First-principles data

Stillinger-Weber (force field) run on HgZnTe₂ (R3m), +2.4% equibiaxial strain in (0001) (remark: without LO-TO splitting) finished: highest optical phonon frequency at Γ = 260 cm^-1
GGA-PBE run on magnesium hafnate (MgHfO₃) (C2/m) (remark: without LO-TO splitting) finished: highest optical phonon frequency at Γ = 764 cm^-1
PET-OMat-S (machine-learned potential) run on Sn₅Si₆ (C2/c) (remark: without LO-TO splitting) finished: highest optical phonon frequency at Γ = 351 cm^-1
GGA-PBE run on LiNO3 (R-3c) (remark: without LO-TO splitting) finished: highest optical phonon frequency at Γ = 1367 cm^-1 [observed: highest zone-centre phonon 1385 cm⁻¹ (single crystal, polarized Raman spectroscopy)]
PET-OMat-S (machine-learned potential) run on Al₇P₃Sb₄ (Imm2) (remark: without LO-TO splitting) finished: highest optical phonon frequency at Γ = 405 cm^-1
PBE+D3(BJ) run on titanium disulfide (TiS₂) (P3̄m1), -3% equibiaxial strain in (0001) (remark: without LO-TO splitting) finished: highest optical phonon frequency at Γ = 406 cm^-1
PET-OMat-S (machine-learned potential) run on YPt2Sb2 (I4/mmm) (remark: without LO-TO splitting) finished: highest optical phonon frequency at Γ = 199 cm^-1
GGA-PBEsol run on CdZn₃SeTe₃ (P3m1), pressurized to 4.5 GPa (remark: without LO-TO splitting) finished: highest optical phonon frequency at Γ = 219 cm^-1
Tersoff (force field) run on zinc oxide (ZnO) (F4̄3m), +1% equibiaxial strain in (111) (remark: without LO-TO splitting) finished: highest optical phonon frequency at Γ = 654 cm^-1 [observed: ZnO (P63mc): highest zone-centre phonon 552 cm⁻¹ (the silent B1 mode, at 10 K, by inelastic neutron scattering, on a single crystal)]
r²SCAN run on alpha-PbO2-type tin dioxide (remark: without LO-TO splitting) finished: highest optical phonon frequency at Γ = 744 cm^-1 [observed: SnO2 (rutile, P42/mnm): highest zone-centre phonon 776 cm⁻¹ (B2g Raman)]
MACE-MPA-0 (machine-learned potential) run on BaPbNb₂O₆ (P4mm) (remark: without LO-TO splitting) finished: highest optical phonon frequency at Γ = 517 cm^-1
PET-OMat-S (machine-learned potential) run on InAl11 (Amm2) (remark: without LO-TO splitting) finished: highest optical phonon frequency at Γ = 296 cm^-1
PET-OMat-S (machine-learned potential) run on ScTaInC (P6̄m2) (remark: without LO-TO splitting) finished: highest optical phonon frequency at Γ = 593 cm^-1
MACE-MPA-0 (machine-learned potential) run on Sn₂ZrTiO₆ (P4mm) (remark: doubtful: it relaxed to a cell whose proportions differ from the given one's by over 8%; without LO-TO splitting) finished: highest optical phonon frequency at Γ = 808 cm^-1
PET-OMAD-S (machine-learned potential) run on YSc₆InN₈ (Cmmm) (remark: without LO-TO splitting) finished: highest optical phonon frequency at Γ = 657 cm^-1
SevenNet-0 (machine-learned potential) run on zinc-blende SiGe (F4̄3m) (remark: without LO-TO splitting) finished: highest optical phonon frequency at Γ = 331 cm^-1 [observed: Si0.5Ge0.5 (diamond-type random alloy, Fd-3m): highest zone-centre phonon 490 cm⁻¹ (film, 300 K, Raman scattering)]